{"compound": "NbLuSe4", "space_group": "C2/c, #15", "method": "optB88-vdW", "remark": "doubtful: it includes the strain energy of another functional's geometry", "formation enthalpy [eV atom⁻¹]": -1.13}
{"compound": "HgNa2SiS4", "space_group": "I-42m, #121", "system": "uniaxial [110] strain of -3%", "method": "PET-OMAD-S (machine-learned potential)", "remark": "without LO-TO splitting", "highest optical phonon frequency at Γ [cm-1]": 536}
{"compound": "ZnCdI3Br", "space_group": "P1, #1", "method": "HSE06+D3(BJ)", "calculated direct band gap [eV]": 3.751}
{"compound": "Ca2RhAl3", "space_group": "R-3m", "method": "GGA-PBEsol", "DOS near EF (about ±0.2 eV) [states/eV per atom]": 0.503, "VRH shear modulus G [GPa]": 51.66, "VRH-averaged elastic modulus E [GPa]": 127.5, "second-order elastic constant C11 [GPa]": 143.0, "second-order elastic constant C12 [GPa]": 42.52, "second-order elastic constant C13 [GPa]": 47.89}
{"compound": "ZnMnO3", "space_group": "R-3", "method": "r²SCAN", "remark": "without LO-TO splitting", "highest optical phonon frequency at Γ [cm-1]": 688}
{"compound": "ordered W0.5Mo0.5N", "space_group": "P3m1, #156", "method": "GGA-PBEsol", "incompressibility [GPa]": 301}
{"compound": "SrAl2C2", "space_group": "P-3m1", "method": "GGA-PBEsol", "formation enthalpy [eV atom⁻¹]": -0.13}
{"compound": "InAs", "space_group": "Cmc21, #36", "method": "PET-OMat-S (machine-learned potential)", "frequency of the highest optical mode at Γ in the computed cell [cm-1]": 199.1}
{"compound": "Rh6Sm2BC", "space_group": "Fm-3m, #225", "method": "mBEEF", "remark": "doubtful: the cell isn't fully relaxed", "calculated bandgap [eV]": 0.00}
{"compound": "Zn4CdS3Te2", "space_group": "R3m, #160", "system": "at 2 gigapascals", "method": "r²SCAN", "volume [Å³ per atom]": 23.5}
{"compound": "SnLiRbCl6", "space_group": "P312, #149", "system": "biaxially strained by -1.6% in the (0001) plane", "method": "PET-OMat-S+D3(BJ) (machine-learned potential)", "volume [Å³ per atom]": 28.9}
{"compound": "BeK2GeTe4", "space_group": "I-4, #82", "system": "biaxially strained by +2% in the (001) plane", "method": "GGA-PBEsol", "ΔE vs. the undeformed cell [meV per atom]": 3.540, "mean in-plane stress σ∥ (positive = tensile) [GPa]": 0.851}
{"compound": "CdLi2Br4", "space_group": "P-42m, #111", "method": "r2SCAN+D3(BJ)-ATM", "formation enthalpy [eV atom⁻¹]": -1.57}
{"compound": "ordered Ge0.75Si0.25", "space_group": "Pmma, #51", "system": "biaxially strained by +3% in the (010) plane", "method": "GGA-PBEsol", "remark": "without LO-TO splitting", "highest optical phonon frequency at Γ [cm-1]": 375}
{"compound": "RbN3", "space_group": "P4/mmm, #123", "method": "GGA-PBEsol", "volume [Å³ per atom]": 19.2}
{"compound": "SnCd2Cs4Si", "space_group": "Amm2, #38", "system": "in the Cs4Zn2SnSi lattice", "method": "r²SCAN", "calculated direct band gap [eV]": 0.526}
{"compound": "CaRh2GaSi", "space_group": "I4mm", "system": "at 5 GPa", "method": "r²SCAN", "a [Å]": 4.103, "cell length c [Å]": 9.911, "ρ_calc [g/cm^3]": 6.840, "mean nearest-neighbour (NN) spacing [Å]": 2.513, "minimum distance from Rh to its nearest neighbors [Å]": 2.323, "distance from rhodium to the furthest atom in its first coordination sphere [Å]": 2.453}
{"compound": "Cs2BaCaZnSe4", "space_group": "Cm", "method": "r2SCAN+D3(BJ)", "remark": "doubtful: it includes the strain energy of another functional's geometry", "formation enthalpy [eV atom⁻¹]": -1.63}
{"compound": "W3S5Te", "space_group": "Cm", "method": "GFN1-xTB (tight binding)", "remark": "doubtful: it relaxed to a cell whose proportions differ from the given one's by over 8%", "volume [Å³ per atom]": 17.5}
{"compound": "SnPbSSe", "space_group": "Cm, #8", "method": "r2SCAN0", "volume [Å³ per atom]": 27.8}
{"compound": "LiOsF6", "space_group": "P312", "method": "GGA-PBEsol", "lowest zone-center optical phonon frequency (negative if imaginary) [cm-1]": 115.7}
{"compound": "LiScIrAs", "space_group": "F-43m", "system": "on the lattice of LiScIrSb", "method": "HSE06", "calculated bandgap [eV]": 0.00}
{"compound": "SrGa2O4", "space_group": "Fd-3m", "method": "LDA", "remark": "doubtful: it includes the strain energy of another functional's geometry", "formation enthalpy [eV atom⁻¹]": -2.36}
{"compound": "ZnNi2Nb", "space_group": "P4/mmm, #123", "method": "GGA-PBEsol", "volume [Å³ per atom]": 12.7}
{"compound": "Pt4Se3S", "space_group": "I-42m", "method": "r²SCAN", "incompressibility [GPa]": 124}
{"compound": "CrB-type CaSi", "method": "BEEF-vdW", "volume [Å³ per atom]": 23.8, "lab value": "volume 24.22 Å³/atom (diffraction)"}
{"compound": "SnCd2MgO4", "space_group": "R3m, #160", "method": "GGA-PBEsol", "calculated bandgap [eV]": 0.00}
{"compound": "wurtzite BAs", "space_group": "P63mc", "system": "-1.5% uniaxial strain along [0001]", "method": "WC", "ΔE vs. the undeformed cell [meV per atom]": 3.727, "uniaxial stress (+ tensile, − compressive) [GPa]": -5.822}
{"compound": "Zn2TiSb", "space_group": "P4/mmm, #123", "method": "r²SCAN", "formation enthalpy [eV atom⁻¹]": -0.10}
{"compound": "Pd2NiTi2", "space_group": "Cm, #8", "method": "GGA-PBEsol", "DOS near EF (about ±0.4 eV) [states/eV per atom]": 0.922, "VRH shear modulus G [GPa]": 41.94, "VRH-averaged elastic modulus E [GPa]": 116.7, "frequency of the highest optical mode at Γ in the computed cell [cm-1]": 282.7, "mixing energy relative to Ti2Ni3 and Ti2Pd3 in the C2/m structure [meV per atom]": 23.21, "Voigt-Reuss-Hill Poisson ratio ν_VRH": 0.392}
{"compound": "GaMg2AgS4", "space_group": "I-42m, #121", "method": "r²SCAN", "ρ_calc [g/cm^3]": 3.328, "mean nearest-neighbour (NN) spacing [Å]": 2.360, "a [Å]": 5.738, "cell length c [Å]": 10.74, "average distance from the Mg site to its 4 nearest neighbors [Å]": 2.447}
{"compound": "ordered Hf0.5Zr0.5Ag5", "space_group": "I4/mmm, #139", "method": "r²SCAN", "ρ_calc [g/cm^3]": 10.33, "mean nearest-neighbour (NN) spacing [Å]": 2.900, "a [Å]": 4.217, "cell length c [Å]": 24.37, "mean Zr–neighbor distance (12 nearest neighbors) [Å]": 3.002, "mean Hf–neighbor distance (12 nearest neighbors) [Å]": 3.002}